compound  space group  functional  remark  heat of formation [eV atom⁻¹]  experimental value
TiHfSi4  F222, No. 22  optB88-vdW  doubtful: it includes the strain energy of another functional's geometry  -0.40  -
MoMg2N2I  P-6m2, No. 187  PET-MAD-S 1.6 (machine-learned potential)  doubtful: it relaxed to a cell whose proportions differ from the given one's by over 8%  -0.37  -
In2B3N5  Fmm2, No. 42  rev-vdW-DF2  -  -0.40  -
NbCoPtSi3  Pmc21  PBE  -  -0.51  -
CsO3Cl  P21/m, No. 11  LDA  -  -0.99  CsO3Cl (R3m): formation enthalpy = -412 kJ/mol, or -0.853 eV per atom (at 298 K)
K3Mo2OBr10  I4/mmm  PBE  -  -1.27  -
Sn2Si3Ge5  R3m, No. 160  rev-vdW-DF2  doubtful: it includes the strain energy of another functional's geometry  0.08  -
Cr3GeC  Cmcm, No. 63  PBE  -  -0.07  -